Computed values

Task: estimate the MEAM (force field) result for hcp yttrium (P63/mmc).
Answer: volume 33.2 Å³/atom
Measurements on it find a volume of 33.01 Å³/atom (diffraction).

Task: estimate the PBEsol result for Al1 Ca1 H1 Si1 (P3m1) ((0001) plane strained biaxially by -1%).
Answer: volume 16.6 Å³/atom